Calculations on Pb5Si8C (#160) with r2SCAN yield a volume of 23.0 Å³/atom. Calculations on ZrHf2SiC4 (#156) (P3m1 configuration, 30% heteroatomic pairs) with HSE06 yield a density of 7.461 g/cm³, a mean distance to the nearest neighbour of 2.052 Å, a lattice constant a of 3.505 Å and a lattice constant c of 21.94 Å. Calculations on MgCs2SiTeSe3 (Cm) with r2SCANh yield a calculated smallest direct gap of 3.504 eV and a median energy of the optical transitions of 6.789 eV. With PBEsol, we obtain for SnNi4U (#216) an energy of formation of -0.23 eV/atom. Calculations on Cr2Nb2TaN5 (#44) (under 10 GPa pressure) with r2SCAN+rVV10 yield a net moment of 0.50 μB/atom. With AM05, we obtain for Ni2Co3Fe (#65) (remark: doubtful: it includes the strain energy of another functional's geometry) an energy of formation of 0.01 eV/atom. With PET-MAD-S 1.6 (machine-learned potential), we obtain for BiYBa (#139) a volume of 37.1 Å³/atom. With PBEsol, we obtain for PtRu5W2 (#38) (remark: without LO-TO splitting) a top optical phonon of 250 cm-1. In the lab, C5H4O3 (P21/c) shows a = 5.189, b = 5.886, c = 16.223 Å (293 K, on the paper's own axes). Calculations on C5H4O3 (P21/c) with HSE06+D3 yield a lattice constant a of 5.088 Å, a lattice constant b of 5.845 Å, a lattice constant c of 15.92 Å, a density of 1.573 g/cm³, a mean distance to the nearest neighbour of 1.138 Å and a β of the conventional cell of 90.44 °. Calculations on TlAlPo2 (I4/mcm) (+4.5% biaxial strain in the (001) plane, other dimensions held) with HSEsol yield a calculated smallest direct gap of 0.602 eV and a median energy of the optical transitions of 3.412 eV. With BLYP, we obtain for AlLa4SiNO8 (#14) a mean electron mass of 0.80 m_e. Calculations on Ga4Mo3Mn (#123) with PBEsol+DMFT (remark: not the ground state) yield a largest lasting moment of a d shell in the paramagnet of 3.103 μB and a largest instantaneous moment of a d shell of 3.340 μB. Calculations on ZnBeGe2As4 (#121) with r2SCAN yield a volume of 21.1 Å³/atom. With PET-OMat-S (machine-learned potential), we obtain for AgInSTe (R3m) (remark: without LO-TO splitting) a top optical phonon of 197 cm-1. Calculations on LaLiCs2I6 (#225) with HSE12s yield a calculated band gap of 4.08 eV. Calculations on AuKS2 (#63) with PBEsol yield a volume of 31.1 Å³/atom. With PBEsol, we obtain for LuOH (#216) a calculated band gap of 3.42 eV. With vdW-DF3-opt1, we obtain for SnInAg (#216) a density of states within about 0.2 eV of the Fermi level of 0.371 states/eV per atom, a mean Fermi velocity of 9.470 10⁵ m/s, an elastic constant C11 of 52.96 GPa, an elastic constant C12 of 57.54 GPa and an elastic constant C44 of -6.65 GPa. Calculations on AlFeMnMo (#216) with r2SCAN yield a bulk modulus of 246 GPa. Calculations on BiMgCsCl6 (#149) (under 3 GPa pressure) with DD-RSH-CAM yield an onset of strong absorption (10 per μm) of 6.366 eV, a reflectance at 589 nm of 7.801 %, a refractive index at 589 nm of 1.775, an extinction coefficient at 589 nm of 0.000, a refractive index at 193 nm of 2.535 and an extinction coefficient at 193 nm of 0.186. With r2SCAN-L, we obtain for Ti2Ba3O7 (#44) a calculated band gap of 2.25 eV. With M06-2X, we obtain for C14H14Cl2N2OCd (P-1) a calculated smallest direct gap of 5.314 eV. With HLE17, we obtain for Al4GaPAs4 (#160) (lattice fixed to that of InAl4PAs4) a hole mass (harmonic mean over directions) of 0.250 m_e. With HSE06, we obtain for Cu2Cd2MgO5 (#8) (remark: not the ground state) a volume of 12.6 Å³/atom. Calculations on Cd2GeSe4 (#39) with PBEsol+D3(BJ) yield a density of states within about 0.4 eV of the Fermi level of 0.103 states/eV per atom. As measured, SiC (33R, R3m) at ambient pressure has a band gap of 3.0 eV (4.2 K). With HSE06, we obtain for 33R-carborundum (#160) (under 12 GPa pressure) a calculated band gap of 2.92 eV. Calculations on GaInLu4N2 (#187) (lattice fixed to that of Y4InGaN2) with PBEsol yield a bulk modulus of 69 GPa. With r2SCAN, we obtain for FeUAs2 (#129) (+1% strain applied along the [100] axis) (remark: doubtful) a uniaxial stress, positive in tension of 0.841 GPa. With EAM (force field), we obtain for Pd2Fe7 (#164) a lowest optical phonon at the zone centre (negative if imaginary) of 96.32 cm⁻¹. Calculations on AuIrBa2 (#160) (+2.4% (0001) biaxial strain) with r2SCAN yield a strain normal to the (0001) plane of -1.199 %. Calculations on Mn6Si (#166) with PBEsol yield a density of states within about 0.2 eV of the Fermi level of 1.280 states/eV per atom, a spin polarisation near the Fermi level of 63.54 % and a largest spin moment on one atom of 1.886 μB. With LDA, we obtain for SnCuZr6 (#200) (+2% strain applied along the [111] axis) a calculated band gap of 0.00 eV.